{"compound": "CaY2Ru", "system": "(110) thin film, ~10 Å thick, indexed on the ordered crystal's axes, outermost Ca replaced by Ba", "method": "HSE", "calculated band gap [eV]": 0.0}
{"compound": "TaRh3Co3Al", "space_group": "Amm2, No. 38", "method": "HSE", "calculated band gap [eV]": 0.0}
{"compound": "(100) In4AlAsSb4 surface", "space_group": "Imm2, No. 44", "system": "9.0 Å thick film", "method": "HSE", "calculated band gap [eV]": 1.2}
{"compound": "NpOS", "space_group": "P4/nmm", "system": "(100) surface, 5.6 Å film", "method": "GGA-PBEsol", "remark": "doubtful", "calculated band gap [eV]": 0.0}
{"compound": "(110) Nb8Ni surface", "space_group": "I4/mmm, No. 139", "system": "13.5 Å thick film", "method": "r²SCAN", "calculated band gap [eV]": 0.0}
{"compound": "(110) HfZr4Zn surface", "space_group": "P4/mmm, No. 123", "system": "4.4 Å thick film", "method": "r2SCAN+SOC", "calculated band gap [eV]": 0.0}
{"compound": "ScClI2", "space_group": "C2/m, No. 12", "method": "vdW-DF-cx", "calculated band gap [eV]": 1.8}
{"compound": "dicopper oxide", "space_group": "P43212, No. 96", "method": "vdW-DF2", "remark": "doubtful: the gap is so narrow that the bands may be crossed or inverted", "calculated band gap [eV]": 0.1, "experiment": "Cu2O (Pn-3m): band gap = 2.1 eV (direct)"}
{"compound": "Pt6CuAgZn", "space_group": "Fmm2, No. 42", "method": "HISS", "calculated band gap [eV]": 0.0}
{"compound": "Cu2NiSiO5", "space_group": "C2/m", "method": "M06-SX", "calculated band gap [eV]": 4.1}
{"compound": "(110) V2TaNb2C5 surface", "space_group": "C2/m, No. 12", "system": "11.6 Å thick film", "method": "r²SCAN", "calculated band gap [eV]": 0.0}
{"compound": "Ti3SiC", "system": "(001) thin film, film thickness ~12 Å, plane indexed on the ordered lattice", "method": "r²SCAN", "calculated band gap [eV]": 0.0}
{"compound": "(010) Y4CoPd surface", "space_group": "C2/c, No. 15", "system": "13.1 Å thick film", "method": "HSE", "calculated band gap [eV]": 0.0}
{"compound": "TiHf2S6", "space_group": "P-31m, No. 162", "method": "LDA", "calculated band gap [eV]": 0.4}
{"compound": "(010) Ge2STe surface", "space_group": "P21/m, No. 11", "system": "10.0 Å thick film", "method": "MVS", "calculated band gap [eV]": 1.1}
{"compound": "Ba4Sn3TeS12", "space_group": "Pm, No. 6", "method": "HSE", "calculated band gap [eV]": 1.4}
{"compound": "Mo7W2Ir3Pt3Al9", "space_group": "P1, No. 1", "method": "r²SCAN", "calculated band gap [eV]": 0.0}
{"compound": "KMg4Bi3", "space_group": "R-3m, No. 166", "method": "CAM-B3LYP", "calculated band gap [eV]": 2.9}
{"compound": "TiSn3O8", "space_group": "Immm, No. 71", "method": "evGW0@PBEsol", "calculated band gap [eV]": 4.1}
{"compound": "(001) CrB-type manganese monoboride surface", "system": "4.4 Å thick film", "method": "r²SCAN", "calculated band gap [eV]": 0.0, "experiment": "bulk MnB (Pnma): band gap = 0 eV (a metal, no gap)"}
{"compound": "SiBiTe3", "space_group": "P-31m", "system": "sheet, 2 layers", "method": "HSE06+D3", "calculated band gap [eV]": 1.7, "experiment": "bulk SiBiTe3 (R-3): band gap = 0.25 eV (infrared absorption edge)"}
{"compound": "ScNb2B6", "space_group": "P6/mmm", "system": "(10-10) surface, 9.3 Å film", "method": "HSE", "calculated band gap [eV]": 0.0}
{"compound": "TaPt3", "space_group": "Pmmn, No. 59", "method": "r2SCAN+D3(BJ)", "calculated band gap [eV]": 0.0}
{"compound": "MgY4In3", "space_group": "I4/mmm, No. 139", "method": "HSE", "calculated band gap [eV]": 0.0}
{"compound": "(100) Nb2RuSi2 surface", "space_group": "P4/mbm, No. 127", "system": "6.1 Å thick film", "method": "r²SCAN", "calculated band gap [eV]": 0.0}
{"compound": "Zn7S3TeSe3", "space_group": "Cm, No. 8", "method": "r²SCAN", "calculated band gap [eV]": 1.4}
{"compound": "YNi2Ga", "system": "(11-20) thin film, ~12 Å thick, indexed on the ordered crystal's axes, outermost Ga replaced by Al", "method": "GGA-PBEsol", "calculated band gap [eV]": 0.0}
{"compound": "Ni4Zn", "system": "(110) thin film, roughly 12 Å in thickness, a {210} face of the cubic parent, outermost nickel substituted with cobalt", "method": "r²SCAN", "calculated band gap [eV]": 0.0}
{"compound": "CaNi4Sb2", "space_group": "P42/mnm", "system": "(001) surface, 9.8 Å film", "method": "HSE", "calculated band gap [eV]": 0.0}
{"compound": "MgZn4Se4S", "space_group": "C2", "method": "r²SCAN", "calculated band gap [eV]": 2.2}
{"compound": "Pt3Te8", "space_group": "R-3", "system": "(0001) surface, 10.8 Å film", "method": "LDA", "calculated band gap [eV]": 0.0}
{"compound": "Ca2Sn2TeSeO12", "space_group": "C2, No. 5", "method": "TASK", "calculated band gap [eV]": 3.9}